First-principles data

When Na4GeO4 (P-1) is calculated with DFT-r2SCAN, the unit cell dimension a is 5.664 Å, the lattice constant b is 5.673 Å and the lattice parameter c is 8.563 Å. Experimentally, it has a = 5.688, b = 5.701, c = 8.583 Å (single crystal, single-crystal X-ray diffraction, on the paper's own axes). When CoV₈ (No. 139) is calculated with MEAM (force field), the Hill shear modulus is 54.12 GPa, the Young's modulus (Voigt–Reuss–Hill average) is 145.8 GPa, the elastic tensor component C11 is 234.4 GPa, the elastic tensor component C12 is 123.0 GPa, the elastic tensor component C13 is 120.1 GPa and the elastic tensor component C33 is 237.0 GPa. We ran HSE06+D3(BJ) on a 2D sheet of Te₅V (No. 63) (1 ML) and found that its total magnetic moment per atom is 0.16 Bohr magnetons per atom. We ran WC on a (001) slab of Ga₃Hf₃Zn (No. 12) (t_film = 12.3 Å) and found that its theoretical energy band gap is 0.00 eV.